compound	space group	system	theory	remark	volume [A^3/atom]	experiment
blue gold (AuIn₂)	-	biaxial ε_∥ = -1.5%, (110) plane	PET-MAD-S 1.6 (machine-learned potential)	-	23.4	unstrained AuIn2 (Fm-3m): volume 22.91 Å³/atom (diffraction)
As1 C1 Nb1 Zr1	#164	-	PET-OMAD-S (machine-learned potential)	-	15.0	-
Cd2GaBiO6	R3	-	DFT-HSE06	-	12.2	-
AlGa3S4I4	Cm	-	PET-OMAD-S+D3(BJ) (machine-learned potential)	doubtful: it relaxed to a cell whose proportions differ from the given one's by over 8%	26.2	-
Ag1 Bi1 F6 Rb2	#225	-	DFT-HSE06	-	20.4	-
Ba2 O6 Sb1 Ta1	#12	-	DFT-r2SCAN	-	15.3	-
FeTi2S4	F-43m	-1.5% biaxial strain in the (111) plane	PET-OMat-S (machine-learned potential)	-	17.6	-
corundum-type Mg₄Ta₂O₉	-	biaxial ε_∥ = -1.5%, (0001) plane	DFT-PBEsol	-	10.5	unstrained Mg4Ta2O9 (P-3c1): volume 10.82 Å³/atom (diffraction)